First-principles data

TiPt2S2Se4 [P3m1], (0001)-plane biaxial strain: -0.5% / rVV10 / average DOS within approximately ±0.2 eV of the Fermi level: 0.294 states/eV per atom / total energy per atom referenced to zero strain: 0.485 meV per atom / average in-plane normal stress (+ tensile, − compressive): -0.742 GPa
KO8 [F222] / DFT-LDA / mean atomic volume: 13.5 Å³/atom
Sn3SeS5 [P3m1] / r2SCAN+D3(BJ) / mean atomic volume: 23.5 Å³/atom
TiGeO4 [I-4m2], (110)-plane biaxial strain: -3.6% / HISS / mean atomic volume: 10.3 Å³/atom
Ta2NbAsP2 [Amm2], uniaxial ε_[001] = -3%, ε_⊥ = 0 / HSE06 hybrid DFT / average DOS within approximately ±0.2 eV of the Fermi level: 0.128 states/eV per atom / total energy per atom referenced to zero strain: 14.45 meV per atom / applied uniaxial stress (σ > 0 for tension): -9.965 GPa
CuAuSn [F-43m] / DFT-LDA / mean atomic volume: 19.1 Å³/atom
PbMoF6 [R-3] / DFT (PBEsol) / magnetization M: 0.25 μB/atom
HfSn3O8 [I-42m] / r2SCAN meta-GGA / one-third of the trace of the high-frequency dielectric tensor: 4.671 / directionally averaged long-wavelength refractive index: 2.161 / birefringence Δn (n_e − n_o): -0.069
Ba4Cd2BiAs3 [Cm] / HSE06 hybrid DFT / mean atomic volume: 34.6 Å³/atom
AuCu5Sn2 [I4/mmm] / WC / average DOS within approximately ±0.2 eV of the Fermi level: 0.315 states/eV per atom
RbSrIrH6 [F-43m] / HSE12 / computed lowest direct bandgap: 4.898 eV
Ti2Co [I4/mmm], at 2 GPa / DFT (PBEsol) / lowest zone-centre optic mode frequency (negative when imaginary): 193.2 cm-1
Al5PAs4 [I-4] / GFN1-xTB (tight binding) (remark: without LO-TO splitting) / highest-frequency Γ mode without LO–TO splitting: 400 cm-1
ZnAlAsSe [R3m], -1.5% biaxial strain in (0001), no Poisson relaxation / BEEF-vdW / computed band gap: 1.41 eV
V5Mo [P-3m1], +2.4% biaxial strain in (0001), no Poisson relaxation / PET-OMAD-S (machine-learned potential) / total energy per atom referenced to zero strain: 16.93 meV per atom / average in-plane normal stress (+ tensile, − compressive): 8.143 GPa
ZnGa2SnN4 [I-4] / revPBE0 / computed lowest direct bandgap: 2.621 eV
ScSbTe [P4/nmm] / r2SCAN meta-GGA / average DOS within approximately ±0.2 eV of the Fermi level: 0.470 states/eV per atom / intraband plasma frequency ω_p (isotropic average): 4.800 eV / ω_p (basal plane): 5.763 eV / unscreened plasma frequency along c: 1.642 eV / direction-averaged ρλ: 16.37 10⁻¹⁶ Ω m² / (ρλ)_ab: 11.50 10⁻¹⁶ Ω m²
delafossite PdCoO2, (10-10)-plane biaxial strain: +1.6% / HSEsol+SOC / computed band gap: 0.00 eV; vs measured: unstrained PdCoO2 (delafossite, R-3m): band gap 0 eV (metallic, no gap)
Ca3LaAl8 [P3m1] / r2SCAN meta-GGA / basal-plane ρ_e-ph at 300 K: 30.55 micro-ohm cm / c-axis electron-phonon resistivity at 300 K: 31.17 micro-ohm cm / λ_ep: 0.394 / mean free path of electrons at 300 K: 6.786 nm
SrMg5P4 [P-3m1] / DFT (PBEsol) / computed lowest direct bandgap: 1.823 eV
gamma-GaSe [R3m], +4.5% shear strain between [11-20] and [1-100] / HSE06+D3 / computed lowest direct bandgap: 1.879 eV / total energy per atom referenced to zero strain: 5.620 meV per atom / stress in shear: 1.719 GPa; vs measured: unstrained GaSe (R3m): band gap 2.0 eV
HfTiSi [P4/nmm] / DFT (PBEsol) / lowest zone-centre optic mode frequency (negative when imaginary): 108.3 cm-1 / basal-plane ρ_e-ph at 300 K: 28.31 micro-ohm cm / c-axis electron-phonon resistivity at 300 K: 54.48 micro-ohm cm / λ_ep: 0.440 / mean free path of electrons at 300 K: 3.862 nm
LiNa2CuO2 [I4/mmm] / AM05 (remark: without LO-TO splitting) / highest-frequency Γ mode without LO–TO splitting: 763 cm-1
SnPbS2 [R-3m] / HSE06 hybrid DFT / computed lowest direct bandgap: 0.241 eV